Computed values

| Formula | Space group | Case | Method | Remark | Result | observed |
|---|---|---|---|---|---|---|
| tetragonal La2CoO4 | I4/mmm | +1% biaxial strain in the (110) plane | MACE-MPA-0 (machine-learned potential) | - | volume 14 Å³ per atom | unstrained La2CoO4 (Cmce): volume 13.50 Å³/atom (diffraction) |
| indium monosulfide | P-6m2 | - | HSE06@PBE | - | theoretical band gap 1.4 eV | InS (orthorhombic, Pnnm): band gap 1.9 eV |
| ordered Mn3Al0.5Ga0.5C | Fm-3m | no spin | DFT (PBE) | - | density of states within about 0.2 eV of the Fermi level 1.801 states/eV per atom; energy relative to the ferromagnetic start 161.7 meV per Mn atom | - |
| Ag2 Au1 Bi2 | Cmce | - | r2SCAN meta-GGA | - | density of states within about 0.2 eV of the Fermi level 0.419 states/eV per atom | - |
| ordered In0.75Ga0.25N | P3m1 | - | LAK | - | theoretical smallest direct gap 0.471 eV | - |
| molybdenum(VI) oxide | Cmcm | - | rev-vdW-DF2 | doubtful | lattice constant b 14.42 Å | - |
| ordered Hf0.5Zr0.5O2 | P4/mmm | at 2 GPa | DFT (PBE) | doubtful | electron effective mass 0.86 electron masses | - |
| ferrite (iron) | - | - | SevenNet-0 (machine-learned potential) | - | longitudinal speed of sound in a polycrystal 4.593 km/s; transverse speed of sound in a polycrystal 2.627 km/s; elastic Debye temperature 384.8 K | longitudinal speed of sound 5900 m/s (298 K), transverse speed of sound 3240 m/s (293 K), Debye temperature 470 K (compiled low-temperature limit) |
| C2 Mo1 Si1 | P63mc | - | r2SCAN meta-GGA | doubtful: it includes the strain energy of another functional's geometry | formation energy 0.2 eV per atom | - |
| gallium(II) telluride | - | 2D sheet, on the lattice of GaSe | DFT (PBE) | - | ionization energy 4.5 eV | - |
| O4 Ta1 Ti1 | Cmmm | - | RPBE | - | magnetic moment 0.1 μB per atom | - |
| C1 Na6 Te1 | P-6m2 | - | DFT-LDA | doubtful: it includes the strain energy of another functional's geometry | formation energy 0.3 eV per atom | - |
| Co3 Cu3 Pt2 | P-4m2 | +2.25% uniaxial strain along [001] | DFT (PBEsol) | - | density of states within about 0.2 eV of the Fermi level 1.065 states/eV per atom; spin polarisation near the Fermi level -62.80 %; largest spin moment on one atom 1.756 μB; energy relative to the unstrained cell 2.461 meV/atom; uniaxial stress, positive in tension 3.377 GPa | - |
| Se5 Te1 | C2 | -1.5% biaxial strain in the (010) plane | PBE+D3(BJ) | - | theoretical band gap 0.4 eV | - |
| ordered Ge0.5Si0.5S2 | P-4m2 | - | PBE+D3(BJ) | - | volume 21 Å³ per atom | - |
| Bi2 Cl2 O1 Se1 | P-4m2 | - | SevenNet-l3i5 (machine-learned potential) | - | formation energy -0.6 eV per atom | - |
| Cr1 Mo1 N5 Ti3 | I4mm | - | DFT-LDA | not the ground state | theoretical band gap 0.0 eV | - |
| Hf1 O4 W1 | Pmn21 | - | PBE+U | doubtful: the average over energy may be far from the value at the Fermi level itself, and can even change the other way | density of states within about 0.4 eV of the Fermi level 0.355 states/eV per atom | - |
| Cl3 Cs1 Cu2 | Cmcm | - | HSE06 hybrid DFT | - | theoretical band gap 3.7 eV | Cl3 Cs1 Cu2 (Cmcm): optical gap 4.33 eV (film, 90 K, optical absorption) |
| fcc copper | - | - | MEAM (force field) | - | longitudinal speed of sound in a polycrystal 4.856 km/s; transverse speed of sound in a polycrystal 2.399 km/s; elastic Debye temperature 352.3 K | longitudinal speed of sound 4660 m/s (ultrasonic), transverse speed of sound 2.325 km/s (polycrystal, 295 K), Debye temperature 343 K (fcc) |
| In1 K1 O1 Se1 | Pmm2 | +2.4% uniaxial strain along [100], other dimensions held | DFT-LDA | - | density of states within about 0.2 eV of the Fermi level 0.171 states/eV per atom; mean Fermi velocity 3.211 10⁵ m/s; energy relative to the unstrained cell 4.149 meV/atom; uniaxial stress, positive in tension 2.202 GPa | - |
| ordered CdS0.8Te0.2 | R3m | - | DFT (PBE) | - | formation energy -0.6 eV per atom | - |
| S6 Se2 Ta1 W3 | Imm2 | - | rev-vdW-DF2 | - | volume 19 Å³ per atom | - |
| ordered In0.5Ga0.5Te0.5Se0.5 | P2/m | -0.8% uniaxial strain along [001] | DFT (PBE) | - | volume 26 Å³ per atom | - |
| ordered Hf0.5Zr0.5N | P-6m2 | - | PET-OMAD-S (machine-learned potential) | - | bulk modulus 236 GPa | - |
| SrCaHf2O6 | Imm2 | - | GW (G0W0@PBE) | - | theoretical band gap 5.9 eV | - |
| ordered Mg0.4Zn0.6O | Cm | -1.5% biaxial strain in the (001) plane, other dimensions held | DFT (PBE) | doubtful | hole mass (harmonic mean over directions) 0.745 m_e | - |
| alpha-Ga4GeO8 | C2/m | -1% biaxial strain in the (010) plane | DFT (PBEsol) | - | longest distance from Ga to its first shell of neighbours 2.057 Å; strain normal to the (010) plane 0.633 % | - |
| ordered Hf0.5Ti0.5WO4 | Cmmm | +1% uniaxial strain along [001], other dimensions held | DFT (PBE) | - | density of states within about 0.4 eV of the Fermi level 0.426 states/eV per atom; energy relative to the unstrained cell 1.591 meV/atom; uniaxial stress, positive in tension 4.301 GPa | - |
| cubic GeTe | Fm-3m | - | PET-MAD-S 1.6 (machine-learned potential) | - | longitudinal speed of sound in a polycrystal 3.980 km/s; transverse speed of sound in a polycrystal 2.440 km/s; elastic Debye temperature 268.4 K | GeTe (R3m): longitudinal speed of sound 3437 m/s; GeTe (rhombohedral, R3m): transverse speed of sound 1.959 km/s (ceramic, 300 K, ultrasonic flaw detector); GeTe (trigonal, distorted NaCl, R3m): Debye temperature 205 K (calorimetric, 3-D Debye fit to heat capacity, 50 K to room temperature) |
| silicon dioxide | C2221 | +3% uniaxial strain along [001], other dimensions held | DFT (PBEsol) | - | theoretical smallest direct gap 5.514 eV | unstrained SiO2 (P42/mnm): optical gap 8.75 eV (single crystal, 290 K, optical absorption threshold) |
| Al4 Cu1 Rh1 | Cmmm | - | vdW-DF-C09 | - | density of states within about 0.2 eV of the Fermi level 0.403 states/eV per atom | - |